Simulation summary

A two-dimensional crystal of InGaSe2 in No. 12 (4-layer) was studied in PBE+D3(BJ), where its mean distance to the nearest neighbour equals 2.581 Å, its height between the outermost atoms equals 17.22 Å and its mean spacing of the layers equals 4.621 Å.
Within PBE, Sn2GeN4 in No. 11 is found to have a mean electron effective mass of 0.13 electron masses.
strontium subnitride(11-20) in No. 166 (film thickness 3.8 Å) was studied in r2SCAN+D3(BJ) (remark: doubtful: it includes the strain energy of another functional's geometry), where its surface energy equals 0.56 J/m².
Within PBEsol, orthorhombic palladium monogermanide is found to have a density of states within about 0.4 eV of the Fermi level of 0.292 states/eV per atom.
As substituting for S in Cd2SSe in P4/nmm (1 in 8) was studied in PET-OMat-S (machine-learned potential) (remark: doubtful: it includes the strain energy of another functional's geometry), where its substitution energy equals 1.73 eV.
Within r2SCAN+D3(BJ), a two-dimensional crystal of BiInSe3 in No. 12 (thickness 1 layer) (remark: doubtful: it includes the strain energy of another functional's geometry) is found to have a formation energy of -0.50 eV per atom.
Within PBE, KScBr4 in No. 65 is found to have a volume of 37.0 Å³ per atom.
rhombohedral lanthanum gallate in No. 167 was studied in PBEsol, where its volume equals 11.7 Å³ per atom. Experimentally, LaGaO3 (R-3c) has a volume of 11.91 Å³/atom (diffraction).